Computed values

At the PET-OMat-S (machine-learned potential) level, ZnBeSi2P4 (I-4) shows a volume per atom of 18.0 Å³/atom.
According to HSE06 hybrid DFT, intermetallic ScAgZnAl (F-43m) has a VRH Poisson's ratio of 0.321, a longitudinal sound velocity v_l (polycrystalline) of 4.906 km s⁻¹, an isotropic aggregate V_S of 2.519 km s⁻¹ and a Debye temperature Θ_D from the average sound velocity of 325.3 K.
At the r2SCAN meta-GGA level, Al2MgO4 spinel (uniaxial [110] strain of +2%, laterally clamped) (remark: without LO-TO splitting) shows a top zone-centre optical mode of 753 cm^-1. As measured, unstrained Al2MgO4 (cubic spinel, Fd-3m) has a highest zone-centre phonon of 768 cm⁻¹ (single crystal, confocal Raman).
At the r2SCAN meta-GGA level, intermetallic Ba2SrZn (P4/mmm) shows a DOS near E_F (about ±0.2 eV) of 1.148 states/eV per atom, a mean Fermi velocity ⟨v_F⟩ of 3.032 10⁵ m/s, a ħω_p (directional average) of 3.049 eV, an intraband plasma energy for polarisation parallel to the basal plane of 3.033 eV, a Drude plasma energy ħω_p along the c axis of 3.079 eV and an orientation-averaged ρλ product of 20.71 10⁻¹⁶ Ω m².